Computed values

RPBE run on Ta2NbCN2 (Pm) finished: calculated electronic band gap = 0.00 eV
HSE06@PBE run on Mg6S4TeSe (R3) finished: calculated electronic band gap = 3.56 eV
GW (G₀W₀@PBEsol) run on Al3GaN4 (Pm-3m) finished: calculated electronic band gap = 3.39 eV; vs lab value: Al3GaN4 (alloy, P63mc): band gap 5.2 eV (film, doped, 295 K, photoluminescence)
PBE run on B2NSb (P3m1), +2% biaxial strain parallel to (0001) finished: calculated electronic band gap = 0.00 eV
PBEsol run on Mg2Zn3S5 (R3m), under biaxial strain of +3% in the (0001) plane, other dimensions fixed finished: calculated electronic band gap = 2.05 eV
HSE06@PBE run on InGaN2 (Cm) finished: calculated electronic band gap = 1.50 eV; vs lab value: In0.5Ga0.5N (alloy, wurtzite, P63mc): band gap 1.75 eV (film, 295 K, optical absorption)
r2SCAN+D4 run on SbBr3 (C2/m), -1.6% uniaxial strain along [100] finished: calculated electronic band gap = 2.47 eV
LDA run on SrAgAs (P63/mmc), -1.2% uniaxial strain along [1-100] finished: calculated electronic band gap = 0.00 eV
HSEsol run on rubidium trisulfide (Cmc21) finished: calculated electronic band gap = 2.38 eV
HSE06@PBE run on antimony sulfoiodide (Pnma), relaxed from Pnma finished: calculated electronic band gap = 2.23 eV; vs lab value: band gap 1.88 eV
PBEsol run on cubic perovskite cesium cadmium fluoride (Pm-3m), -1% biaxial strain parallel to (001) finished: calculated electronic band gap = 3.14 eV
RPBE run on InGa2Al3N6 (Cm) finished: calculated electronic band gap = 2.02 eV